Simulation summary

According to r²SCAN, ordered Sn0.125Ge0.125Si0.75 (space group R3m, #160) (remark: without LO-TO splitting) has a top optical phonon of 482 cm-1.

According to GGA-PBEsol, Sc3SnO (space group Pm-3m) has a Drude plasma energy (mean over directions) of 4.067 eV, a resistivity times mean free path, ρλ (mean over directions) of 9.983 10⁻¹⁶ Ω m², a Poisson's ratio (Hill average) of 0.343, a longitudinal speed of sound in a polycrystal of 5.514 km/s, a transverse speed of sound in a polycrystal of 2.694 km/s and an elastic Debye temperature of 350.7 K.

At the r²SCAN level, gamma-N4Si3 (space group Fd-3m, #227) (+3% biaxial strain in (111), no Poisson relaxation) (remark: without LO-TO splitting) shows a top optical phonon of 908 cm-1. As measured, unstrained N4Si3 (P63/m) has a highest zone-centre phonon of 1047 cm⁻¹ (Raman).

According to TASK, Cl6K2RbSc (space group R-3, #148) (remark: doubtful) has a hole mass (harmonic mean over directions) of 8.141 m_e.

According to LDA (VWN), CoP4PtW2 (space group P-3m1, #164) has a density of states within about 0.2 eV of the Fermi level of 0.327 states/eV per atom.

According to r²SCAN, AuTi2V (space group Ama2, #40) has a volume of 15.6 Å³/atom.

At the WC level, SrCa3O4 (space group Pm-3m) shows a volume of 14.5 Å³/atom.

According to MACE-MPA-0 (machine-learned potential), PbSeSr4Te4 (space group Cm, #8) has a volume of 36.1 Å³/atom.

According to r²SCAN, In2Ga2N3Sb (space group R3m) (at 4 GPa) has a lowest optical phonon at the zone centre (negative if imaginary) of 27.12 cm⁻¹.

According to r2SCAN+D3(BJ), B2S3 (space group Cmc21, #36) ([100] axis strained uniaxially by -0.5%) has a static permittivity of 8.0.

According to mBEEF, AgAlIn4Te8 (space group P-42m, #111) has a computed band gap of 0.76 eV.

At the mBJ level, Ge2I6Mn (space group C2/m, #12) shows a computed band gap of 2.11 eV.

According to HSE, Ca5Se6Sr (space group C2/m, #12) has an energy of formation of -2.21 eV/atom.

According to r²SCAN, antifluorite Mg2Si ([111] axis strained uniaxially by +2%) has a volume of 21.4 Å³/atom. As measured, unstrained Mg2Si (Fm-3m) has a volume of 21.34 Å³/atom (diffraction).

According to r2SCANh, O6Sn2Ti (space group P-31m, #162) has a computed band gap of 3.60 eV.

According to DFT-LDA, CuGaMgY (space group F-43m, #216) has a density of states within about 0.2 eV of the Fermi level of 0.339 states/eV per atom and a mean Fermi velocity of 7.398 10⁵ m/s.

At the PET-OMat-S (machine-learned potential) level, Mg2NF (space group I41/amd) (-2% biaxial strain in the (110) plane) shows a volume of 10.9 Å³/atom. In the lab, unstrained Mg2NF (I41/amd) shows a volume of 11.00 Å³/atom (diffraction).

According to r²SCAN, AgCsSe (space group P4/nmm, #129) (remark: without LO-TO splitting) has a top optical phonon of 130 cm-1.

According to HSEsol, AgLaMg5 (space group P4/mmm, #123) has a volume of 25.2 Å³/atom.

At the GGA-PBEsol level, SrAg2Se2 (space group P-3m1) shows an elastic Debye temperature of 190.7 K.

At the r2SCAN+D3(BJ) level, As4S5 (space group P21, #4) shows a lowest optical phonon at the zone centre (negative if imaginary) of 24.79 cm⁻¹.

At the HSE06+D3 level, HfSe2 (space group R-3m, #166) (-3% biaxial strain parallel to (0001)) shows a lattice constant a of 3.625 Å, a lattice constant c of 19.70 Å, a density of 7.476 g/cm³, a mean distance to the nearest neighbour of 2.636 Å, a shortest distance from Se to its first shell of neighbours of 2.636 Å and a longest distance from Se to its first shell of neighbours of 2.636 Å. Experiment gives unstrained HfSe2 (P-3m1) a density of 7.46 g/cm³.

At the r²SCAN level, FeGaPb (space group F-43m) (remark: not the ground state) shows a density of states within about 0.2 eV of the Fermi level of 0.603 states/eV per atom, a mean Fermi velocity of 6.674 10⁵ m/s, a spin polarisation near the Fermi level of -38.96 % and a largest spin moment on one atom of 2.595 μB.

At the r²SCAN level, ordered Sn0.125Ge0.625Si0.25 (space group Amm2, #38) shows an energy of formation of 0.06 eV/atom.